Simulation summary

When Ti$_8$SnGeN$_4$O$_2$ (Imm2, no. 44) (-1.2% isotropic strain within the (001) plane) is calculated with r²SCAN+D3(BJ), the mean density of states in a window of roughly ±0.4 eV centred on E$_F$ is 0.489 states/eV per atom.

When TaMnCoRh (I$\bar{4}$m2, no. 119) is calculated with DFT (LDA), the mean density of states in a window of roughly ±0.4 eV centred on E$_F$ is 1.085 states/eV per atom and the largest single-site spin moment (m$_{max}$) is 1.727 μ_B.

We ran hybrid DFT (HSE06) on Pb2NiO3F (P4/nmm) and found that its mean density of states in a window of roughly ±0.4 eV centred on E$_F$ is 0.172 states/eV per atom, its spin polarization P close to the Fermi level is 43.49 % and its largest single-site spin moment (m$_{max}$) is 1.203 μ_B.

We ran DFT (r2SCAN) on Cu₂HgSnSSe₃ (Aem2, orthorhombic) and found that its mean density of states in a window of roughly ±0.4 eV centred on E$_F$ is 0.136 states/eV per atom and its E − E(Cm ordering) is 32.01 meV/atom.

When Pt5PdSe12 (C2/m) is calculated with DFT (LDA), the mean density of states in a window of roughly ±0.4 eV centred on E$_F$ is 0.261 states/eV per atom.

We ran DFT (PBEsol) on MnIn$_{12}$ (Im$\bar{3}$, no. 204) (external pressure of 2 GPa) and found that its mean density of states in a window of roughly ±0.4 eV centred on E$_F$ is 0.507 states/eV per atom, its spin polarization P close to the Fermi level is -17.93 % and its largest single-site spin moment (m$_{max}$) is 3.344 μ_B.

When NbFe$_2$Co$_8$ (C2/m, no. 12) (+1.8% shear deformation between [010] and [100]) is calculated with DFT (PBEsol), the mean density of states in a window of roughly ±0.4 eV centred on E$_F$ is 1.175 states/eV per atom, the spin polarization P close to the Fermi level is -28.83 %, the largest single-site spin moment (m$_{max}$) is 2.429 μ_B, the strain energy E$_s$ is 1.626 meV/atom and the τ is 2.655 GPa.

When V$_2$WN$_3$ (P3, no. 143) is calculated with DFT (PBEsol), the mean density of states in a window of roughly ±0.4 eV centred on E$_F$ is 0.594 states/eV per atom.

When MnFe$_2$Pd$_2$Ni$_7$ (Pmm2, no. 25) is calculated with rMS-RPBEl, the mean density of states in a window of roughly ±0.4 eV centred on E$_F$ is 0.621 states/eV per atom, the spin polarization P close to the Fermi level is -47.87 % and the largest single-site spin moment (m$_{max}$) is 3.629 μ_B.

When Sr$_8$Ir$_4$CoCu$_3$ (R3m, no. 160) is calculated with DFT (PBEsol), the mean density of states in a window of roughly ±0.4 eV centred on E$_F$ is 0.692 states/eV per atom, the spin polarization P close to the Fermi level is -19.05 % and the largest single-site spin moment (m$_{max}$) is 1.250 μ_B.

When MgPtSi (Pnma, no. 62) is calculated with DFT (LDA), the mean density of states in a window of roughly ±0.4 eV centred on E$_F$ is 0.307 states/eV per atom.

When Bi$_2$SbS$_4$ (Imma, no. 74) (ε_[100] = +1%, uniaxial) is calculated with DFT (PBEsol), the mean density of states in a window of roughly ±0.4 eV centred on E$_F$ is 0.336 states/eV per atom, the strain energy E$_s$ is 0.107 meV/atom and the σ (uniaxial, tension positive) is 0.136 GPa.

When Ti3Ni13 (P-6m2) is calculated with DFT (PBEsol), the mean density of states in a window of roughly ±0.4 eV centred on E$_F$ is 1.093 states/eV per atom, the spin polarization P close to the Fermi level is -19.30 % and the largest single-site spin moment (m$_{max}$) is 0.549 μ_B.

We ran HISS on Ti$_3$TaCo$_4$Si$_4$ (Pmm2, no. 25) (lattice fixed to that of Ti$_3$TaCo$_4$Al$_4$) and found that its mean density of states in a window of roughly ±0.4 eV centred on E$_F$ is 0.316 states/eV per atom, its spin polarization P close to the Fermi level is -6.26 % and its largest single-site spin moment (m$_{max}$) is 1.953 μ_B.

We ran r²SCAN+SOC on Pd3Ni3Ag2AuSn6 (R3) (-1% biaxial strain in the (10-10) plane) and found that its mean density of states in a window of roughly ±0.4 eV centred on E$_F$ is 0.334 states/eV per atom.

We ran DFT (PBEsol) on CrRh$_2$Pb (I4/mmm, no. 139) and found that its mean density of states in a window of roughly ±0.4 eV centred on E$_F$ is 0.598 states/eV per atom and its largest single-site spin moment (m$_{max}$) is 2.792 μ_B.

When manganese mononitride (I4/mmm, no. 139) (+1% isotropic strain within the (001) plane) is calculated with hybrid DFT (HSE06), the mean density of states in a window of roughly ±0.4 eV centred on E$_F$ is 0.203 states/eV per atom and the largest single-site spin moment (m$_{max}$) is 3.579 μ_B. In the lab, unstrained MnN (theta-MnN, tetragonally distorted NaCl type, I4/mmm) shows an ordered moment of 3.3 μB (for Mn, 300 K, neutron powder diffraction).

When orthorhombic lanthanum manganese oxide is calculated with DFT (r2SCAN), the mean density of states in a window of roughly ±0.4 eV centred on E$_F$ is 0.112 states/eV per atom, the spin polarization P close to the Fermi level is 99.91 % and the largest single-site spin moment (m$_{max}$) is 3.763 μ_B. Experiment gives it an ordered moment of 3.7 μB (orthorhombic, for Mn, 4.2 K).

We ran DFT (r2SCAN) on AgInSe2 (R-3m) and found that its mean density of states in a window of roughly ±0.4 eV centred on E$_F$ is 0.258 states/eV per atom.

We ran OFR2 on AgAuCu$_3$In (P$\bar{3}$m1, no. 164) (ordered P$\bar{3}$m1 structure with 0% unlike-atom pairs) and found that its mean density of states in a window of roughly ±0.4 eV centred on E$_F$ is 0.299 states/eV per atom.

We ran hybrid DFT (HSE06) on ZrCoSi (Pnma) (+3% biaxial strain in the (100) plane, other dimensions held) and found that its mean density of states in a window of roughly ±0.4 eV centred on E$_F$ is 0.481 states/eV per atom, its strain energy E$_s$ is 33.55 meV/atom and its average in-plane stress (tensile positive) is 11.51 GPa.

We ran DFT (r2SCAN) on NbCoNiAl (F$\bar{4}$3m, no. 216) and found that its mean density of states in a window of roughly ±0.4 eV centred on E$_F$ is 0.651 states/eV per atom and its spin polarization P close to the Fermi level is -43.28 %.

When ZrMn2Cu3 (P4/mmm) (on the lattice of ZrMn2Zn3) is calculated with DFT (r2SCAN), the mean density of states in a window of roughly ±0.4 eV centred on E$_F$ is 0.702 states/eV per atom, the spin polarization P close to the Fermi level is 5.84 % and the largest single-site spin moment (m$_{max}$) is 3.890 μ_B.

We ran DFT (r2SCAN) on PtNi$_3$S$_6$ (R3, no. 146) and found that its mean density of states in a window of roughly ±0.4 eV centred on E$_F$ is 0.564 states/eV per atom.